DFT results

| Formula | Space group | System | Theory | Remark | Result | experiment |
|---|---|---|---|---|---|---|
| PF5 | P6_3/mmc, #194 | under 1.5 GPa pressure | TASK | - | theoretical direct gap E_g,dir 10.74 eV | - |
| CsAgLi2Sn2S4 | Cm | on the lattice of CsKLi2Sn2S4 | DFT (r2SCAN) | - | theoretical direct gap E_g,dir 1.575 eV | - |
| HfTiSnO6 | P312, #149 | under 3 GPa pressure | DFT (PBEsol) | - | theoretical direct gap E_g,dir 2.562 eV | - |
| In4AlPAs4 | Imm2, #44 | - | DD-PBE0 | - | theoretical direct gap E_g,dir 0.638 eV | - |
| Cd2Mg4SOTe4 | C2, #5 | - | DFT (LDA) | - | theoretical direct gap E_g,dir 0.844 eV | - |
| TiAuAl | F-43m, #216 | - | rSCAN | - | theoretical direct gap E_g,dir 0.967 eV | - |
| In6P5As | Pmm2, #25 | - | hybrid DFT (HSE06) | - | theoretical direct gap E_g,dir 1.162 eV | - |
| Cs2KTlCl6 | Fm-3m, #225 | - | GLLB-SC | - | theoretical direct gap E_g,dir 4.620 eV | - |
| chalcopyrite ZnGeSb2 | - | - | revPBE0 | - | theoretical direct gap E_g,dir 1.003 eV | - |
| zincblende AlP | F-43m, #216 | uniaxial [110] strain of +1% | AM05 | - | theoretical direct gap E_g,dir 3.141 eV | unstrained AlP (zincblende, F-43m): smallest direct gap 3.62 eV (300 K, excitonic gap, photoluminescence) |
| Ga4C3 | R-3m, #166 | biaxially strained by +1.6% in the (0001) plane, cell otherwise fixed | HISS | - | theoretical direct gap E_g,dir 2.629 eV; total energy per atom referenced to zero strain 9.047 meV atom⁻¹; ⟨σ_∥⟩ (tension positive) 7.222 GPa | - |
| chalcopyrite-type ZnGeP2 | - | biaxially strained by -1% in the (110) plane | DFT (PBEsol) | - | theoretical direct gap E_g,dir 1.100 eV | unstrained ZnGeP2 (chalcopyrite, I-42d): smallest direct gap 2.37 eV (300 K, A transition, pseudodirect material) |
| InGa2Al3As4Sb2 | Cm, #8 | uniaxially strained by +3% along [100], zero transverse strain | DFT (r2SCAN) | - | theoretical direct gap E_g,dir 0.361 eV | - |
| Be2Mg2STe3 | Pmm2, #25 | - | GLLB-SC | - | theoretical direct gap E_g,dir 3.002 eV | - |
| K2RuO2Cl4 | I4/mmm, #139 | - | hybrid DFT (HSE06) | - | theoretical direct gap E_g,dir 3.179 eV | - |
| HgSc4As4S | R3m, #160 | - | hybrid DFT (HSE06) | - | theoretical direct gap E_g,dir 2.308 eV; directionally averaged hole effective mass (harmonic mean) 2.432 m_0 | - |
| YGaSe3 | P3m1, #156 | with the lattice vectors of YInSe3 | rev-vdW-DF2 | doubtful: the gap is so narrow that the bands may be crossed or inverted | theoretical direct gap E_g,dir 0.019 eV | - |
| Ga2Sb2TeS3Se2 | P1, #1 | with the lattice vectors of Ga2Al2TeS3Se2 | GW (G₀W₀@r2SCAN) | - | theoretical direct gap E_g,dir 1.024 eV | - |
| YAuS2 | R-3m | - | hybrid DFT (HSE06) | - | theoretical direct gap E_g,dir 3.615 eV | - |
| WSSe | P3m1, #156 | - | HSE06+D3(BJ) | - | theoretical direct gap E_g,dir 1.658 eV | WSSe (alloy, P63/mmc): optical gap 1.77 eV (1 layer, micro-photoluminescence peak) |
| Cd4STe3 | R3m | - | MGGAC | - | theoretical direct gap E_g,dir 1.302 eV | - |
| LuCuOS | Cmme, #67 | - | WC | - | theoretical direct gap E_g,dir 1.112 eV | - |
| Na2LaInTe4 | P2/m | - | hybrid DFT (HSE06) | - | theoretical direct gap E_g,dir 0.596 eV | - |
| Na3OI | Pm-3m, #221 | - | hybrid DFT (HSE06) | - | theoretical direct gap E_g,dir 3.443 eV | - |
| In2AlSb3 | Cmc21 | - | DFT (PBEsol) | - | theoretical direct gap E_g,dir 0.253 eV | - |
| Sr2As2O2S3 | C2/m | - | DD-r2SCANH+SOC | - | theoretical direct gap E_g,dir 2.078 eV | - |
| LiBa2AgAs2 | P-6m2 | - | PBE0-1/3 | - | theoretical direct gap E_g,dir 2.211 eV | - |
| MgZnO2 | I4_1/amd, #141 | uniaxial [001] strain of -0.8% | WC | - | theoretical direct gap E_g,dir 3.167 eV | MgZnO2 (alloy, P63mc): band gap 4.5 eV (film) |
| LaH2Br | R-3m, #166 | under 6 GPa pressure | TASK | - | theoretical direct gap E_g,dir 3.936 eV | - |
| ScGaSe2O6F2 | Pm | - | DSH | - | theoretical direct gap E_g,dir 6.871 eV | - |
| 1T-SnSe2 | P-3m1 | - | HSE06+D3 | - | theoretical direct gap E_g,dir 1.960 eV | smallest direct gap 1.62 eV (optical measurement) |
| CdSnS2 | C2/m, #12 | - | M06-HF | - | theoretical direct gap E_g,dir 4.512 eV | - |